DFT results

When beryllium zinc boride (Be4Zn3B12) (Pm-3n) is calculated with DFT-r2SCAN, the shear modulus G is 68 GPa and the E is 173 GPa.
As measured, In2S3 (I41/amd) has a formation enthalpy of -355.6 kJ/mol (298 K). When indium sulfide (In2S3) (I4_1/amd) is calculated with DFT-r2SCAN, the E_form is -0.77 eV per atom.
When the (1 1 0) surface of intermetallic CsRbZnPb (Pnma) is calculated with DFT-r2SCAN, the γ_surf is 0.24 J/m².
When 2H-InSe (P6_3/mmc) is calculated with AMSET without the carriers' screening of phonons (r²SCAN's bands fitted to HSE06's, with spin-orbit coupling), the relative contribution of polar optical phonons to hole scattering in the pure crystal at 600 K is 90 %, the AMSET p-type PF_best/PF_worst at 600 K and the optimal doping for the best axis is 4.7, the (S²σ)_max for hole doping along the highest-PF axis (AMSET, T = 600 K) is 16.8 μW/(cm K²), the AMSET electrical conductivity at 600 K for a hole concentration of 10¹⁹ cm⁻³ is 47 S/cm and the hole mobility at p = 10¹⁹ cm⁻³ and 600 K (AMSET) is 30 cm2/V·s.
We ran r²SCAN+U on BaMn2VO4(AsO4) (Ibca) and found that its E_form is -2.35 eV per atom.
We ran DFT-r2SCAN on rhenium aluminum germanide (ReAlGe) (I4mm) and found that its crystal density is 11.12 g/cm³ and its cohesive energy E_c is 5.27 eV per atom.
When Ta3B4 (Immm) is calculated with anisotropic Eliashberg theory in r²SCAN, the superconducting transition temperature from anisotropic Eliashberg theory with the r2SCAN functional is 0.4 K.
When the (100) surface of La2MnHfO6 (P21/c) is calculated with r²SCAN+U, the γ_surf is 1.27 J/m².
When Ra2AuP (Fm-3m) (temperature: 600, bands: hse06, carriers: electrons, doping: 19) is calculated with r²SCAN's bands fitted to HSE06's (with spin-orbit coupling), the band-gap energy of the bands employed, from HSE06 with spin-orbit coupling (SOC) is 1.05 eV.
We ran DFT-r2SCAN on BaTiO(BO3)F (P1) and found that its total (electronic + ionic) dielectric constant is 10.1.
When LiGaGeSi4As2 (P3m1) is calculated with DFT-HSE06, the calculated minimum vertical gap between the valence and conduction bands is 0.30 eV.
When Cu2GaBS4 (Pna21) is calculated with DFT-r2SCAN, the cell volume per atom is 16.2 Å³ per atom.
We ran r²SCAN, from the optical spectrum on calcium hafnium hydride (CaHfH4) (I4_1/amd) and found that its intraband plasma frequency is 3.89 eV.
We ran a fit to the RPA's screening (on r²SCAN's bands) on barium zirconium sulfide (Ba3ZrS5) (P4/mmm) and found that its range-separation parameter is 1.21 Å⁻¹.
When Na2ScIn3Te6 (P-3m1) (spin-orbit: if heavy) is calculated with the bands' velocities (r²SCAN, with PBEsol's spin-orbit correction), the r²SCAN intraband plasma frequency with spin-orbit coupling correction, if any is 2.67 eV.
We ran DFT-r2SCAN on scandium hafnium phosphide (Sc4HfP5) (P6_3/mmc) and found that its crystal density is 4.59 g/cm³, its energy above the lowest-energy combination of other phases is 53 meV/atom, its cohesive energy E_c is 5.55 eV per atom and its Fermi-level density of states is 0.26 per eV per atom.
When the (1 1 1) surface of intermetallic TaIr (Pmma) is calculated with DFT-r2SCAN, the E_vac − E_F is 4.37 eV.
When TlSbAsO6 (P312) is calculated with r²SCAN+rVV10, from the Fermi surface, the average plasma frequency is 2.72 eV.
We ran r²SCAN+rVV10 on Au2SbAsTe2 (Cc) (temperature: 300) and found that its largest eigenvalue of κ_lat (r2SCAN, phonon BTE, T = 300 K) is 3.56 W/mK, its average LTC at 300 K excluding isotope scattering, from r2SCAN Boltzmann transport calculations is 2.71 W/mK, its 4ph scattering rate Γ_4ph normalised by the total rate for heat-carrying modes at 300 K (BTE with r2SCAN force constants) is 8.2 %, its cutoff MFP giving half of the total lattice thermal conductivity at 300 K by the BTE with the r2SCAN meta-GGA is 50.3 nm, its κ_lat along the a axis at 300 K from the phonon Boltzmann equation in r2SCAN is 3.26 W/mK and its component of the lattice thermal conductivity tensor along b at 300 K (DFT-r2SCAN, BTE) is 1.49 W/mK.
We ran DFT-r2SCAN on HBO2 (Cc) and found that its high-frequency dielectric constant ε_∞ is 2.69, its lowest zone-center optical phonon frequency is 202 cm⁻¹ and its highest optical phonon frequency for q → 0 including the nonanalytic term is 3372 cm⁻¹.
We ran r²SCAN+rVV10 on beryllium arsenide (Be3As2) (I-42d) and found that its E_form is -0.17 eV per atom.
In the lab, MoF3 (Pm-3m) shows a volume of 14.81 Å³/atom (diffraction). We ran r²SCAN+rVV10 on molybdenum fluoride (MoF3) (C2/m) and found that its cell volume per atom is 12.9 Å³ per atom.
We ran DFT-r2SCAN on radium niobium oxide (RaNbO3) (P6_3/mmc) and found that its calculated E_g is 0.23 eV.
We ran DFT-HSE06 on perovskite BiInO3 (Pna2_1) and found that its net spin moment is 0.00 Bohr magnetons per atom.